Calculated properties

## Ir2Rh2Cu (Cm)
r2SCAN meta-GGA results
mean atomic volume: 13.5 Å3/atom

## Pd3In (R-3m)
HSE06 hybrid DFT results
calculated bandgap: 0.00 eV

## AlWO$_4$ (#65), (010) in-plane biaxial strain of +2.4%
r2SCAN meta-GGA results
cell length a: 6.485 Å
lattice parameter b: 6.548 Å
unit cell dimension c: 2.895 Å
density ρ: 7.425 g cm⁻³
mean nearest-neighbour distance: 1.903 Å
shortest bond length from Al to its first coordination sphere: 1.875 Å
experiment: unstrained AlWO4 (C2/m): density = 7.69 g/cm³ (single crystal)

## rhombohedral BaTiO3 (R3m), at 10 GPa
r2SCAN meta-GGA results
remark: doubtful: two programs disagree under PBEsol
lowest optical phonon frequency at Γ (imaginary shown as negative): 54.05 cm⁻¹

## Ga5As4Sb (Cm)
DFT (PBEsol) results
lowest optical phonon frequency at Γ (imaginary shown as negative): 52.79 cm⁻¹

## RbScGeCl6 (P312, trigonal), -1.5% biaxial strain in the (10-10) plane
DFT (PBEsol) results
calculated bandgap: 3.09 eV

## SnTiSr$_4$O$_8$ (#12)
r2SCAN meta-GGA results
mean atomic volume: 14.2 Å3/atom

## Na2Mg2AsSb (P4mm)
PET-MAD-S 1.6 (machine-learned potential) results
remark: without LO-TO splitting
maximum zone-center phonon frequency (no LO-TO splitting): 297 cm⁻¹

## PbCaSSe (#160)
DFT (PBEsol) results
elastic stiffness c13: 42.17 GPa
elastic stiffness c33: 89.58 GPa
elastic stiffness c44: 45.58 GPa
polycrystalline Poisson's ratio ν (Hill average): 0.260
longitudinal sound speed in the polycrystalline material: 4.130 km/s
speed of sound (shear waves, polycrystal): 2.351 km/s

## Ti6InSn (Pm-3)
N12 results
remark: without LO-TO splitting
maximum zone-center phonon frequency (no LO-TO splitting): 285 cm⁻¹

## Rh3Ru (Pm-3m)
optB86b-vdW results
mean atomic volume: 13.7 Å3/atom

## ScBa$_2$O$_3$ (#71), [001] axis strained uniaxially by +1.5%
r2SCAN meta-GGA results
lowest optical phonon frequency at Γ (imaginary shown as negative): 82.41 cm⁻¹

## Zn$_2$Co (#164)
RPA@PBEsol results
remark: doubtful: it includes the strain energy of another functional's geometry
enthalpy of formation: 0.04 eV atom⁻¹

## GaAlB2N4 (Pm)
evGW@r2SCAN results
calculated bandgap: 5.71 eV

## AgRbS (#194)
r2SCAN meta-GGA results
lowest optical phonon frequency at Γ (imaginary shown as negative): 50.25 cm⁻¹

## Ag, [110] axis strained uniaxially by -1%
PET-MAD-S 1.6 (machine-learned potential) results
mean atomic volume: 17.4 Å3/atom
experiment: unstrained Ag (Fm-3m): volume = 17.05 Å³/atom (293 K, diffraction)

## GaNbF$_6$ (#149), +1.6% equibiaxial strain in (0001), other strain components zero
HSE03 results
calculated bandgap: 4.00 eV

## Au$_8$WHf (#65)
DFT (PBEsol) results
K$_0$: 181 GPa

## YbCo2 (Fd-3m), +3% biaxial strain in the (001) plane
PBEsol+SOC results
remark: 4f moments left out
mean density of states in a window of roughly ±0.2 eV centred on E$_F$: 1.304 states/eV per atom
maximum local spin moment: 1.376 μB
highest atom-resolved orbital moment m$_L$ in absolute value: 0.107 μB

## Zn$_4$MgSSe$_4$ (#119)
PET-OMAD-S+D3(BJ) (machine-learned potential) results
enthalpy of formation: -0.76 eV atom⁻¹

## IrNaRb$_2$Cl$_6$ (#87)
DFT (PBEsol) results
arithmetic mean of the Voigt and Reuss shear moduli: 7.06 GPa
VRH Young's modulus: 19.30 GPa
elastic stiffness c11: 37.44 GPa
elastic stiffness c12: 18.88 GPa
elastic stiffness c13: 17.30 GPa

## NbYO$_4$ (#13), pressure: 7.5 GPa
CAM-B3LYP results
calculated E$_g$^dir: 8.620 eV
experiment: NbYO4 (C2/c) at ambient pressure: optical gap = 4.3 eV (luminescence excitation spectrum)

## Zn$_4$BeSeTe$_4$ (#44)
DFT (PBEsol) results
mean atomic volume: 25.6 Å3/atom

## ZnNa$_4$AsP (#160)
DFT (PBEsol) results
remark: doubtful
average high-frequency dielectric constant: 6.101
direction-averaged n(0): 2.470